## orthorhombic strontium oxide SrO3 [Aea2]
r2SCAN results
mean atomic volume: 14 Å^3/atom

## tetragonal PtPb2 intermetallic [I4/mcm], (1 0 0) facet, 7.0 Å film
rev-vdW-DF2 results
remark: doubtful: it includes the strain energy of another functional's geometry
γ_surf: 0.5 J m⁻²

## cubic ZrRuRhGa intermetallic [F-43m], (1 1 0) facet, 4.4 Å film
HSE06 results
remark: doubtful: it includes the strain energy of another functional's geometry
γ_surf: 2.1 J m⁻²

## hexagonal francium manganese bromide FrMnBr3 (10-10) [P63/mmc], 6.6 Å film
HSE06 results
remark: not the ground state
γ_surf: 0.1 J m⁻²

## tetragonal Fr2PoCl4Br2 [I4/mmm]
PBEsol results
remark: without LO-TO splitting
top zone-centre optical mode: 265 cm⁻¹

## orthorhombic La4Pt3Zn intermetallic [Pmm2], Cd-for-Zn substitution (CdZn), 1 in 4
r2SCAN+SOC results
density of states within about 0.4 eV of the Fermi energy: 0.752 states/eV per atom

## tetragonal NiAl2 intermetallic [I4/mmm], (1 0 0) facet, 8.0 Å film
HSE03 results
calculated electronic band gap: 0.0 eV

## rhombohedral ordered AlP0.4Sb0.6 (11-20) [R3m], 4.2 Å film
PBEsol results
γ_surf: 0.5 J m⁻²

## orthorhombic Cu2GeTe3 [Imm2]
MACE-MPA-0 (machine-learned potential) results
formation energy per atom: -0.1 eV/atom
experiment: Cu2GeTe3 (phase not stated): formation enthalpy = -92 kJ/mol, or -0.159 eV/atom (298 K, EMF)

## LaYGeSe [R3m], Sb substituting for Ge, 1 in 7
PET-OMAD-S (machine-learned potential) results
substitution energy E_sub: -0.7 eV

## cubic MgScCu2 intermetallic [Fm-3m], Cd-for-Mg substitution (CdMg), 1 in 8
r2SCAN results
lattice parameter a: 6.347 Å
doped-site bond distance d_avg, averaged over the 8 nearest neighbours: 2.776 Å
relative change in volume per atom: -0.022 %

## rhombohedral gold chromium telluride AuCrTe2 (10-10) [R-3m], 10.3 Å film
HSE12s results
highest spin moment of any atom: 4.058 Bohr magnetons

## monoclinic K2PbSSe (0 1 0) [P21/m], 8.6 Å film
optB88-vdW results
remark: doubtful: it includes the strain energy of another functional's geometry
γ_surf: 0.3 J m⁻²

## rhombohedral Co4NiCu intermetallic [R3], neutral C in an interstitial position (C(i)), 24-atom cell
r2SCAN results
remark: doubtful
total spin moment m_s of the cell: 30.71 Bohr magnetons

## body-centered tetragonal Ga (1 1 0), 18.0 Å film
LDA results
calculated electronic band gap: 0.0 eV
experiment: bulk Ga (Cmce): band gap = 0 eV (a metal, no gap)

## rhombohedral V3Mo4 intermetallic [R-3], Re-for-Mo substitution (Re(Mo)) (next to 2 Mo and 6 V), 1 in 16
PBEsol results
density of states within about 0.4 eV of the Fermi energy: 0.677 states/eV per atom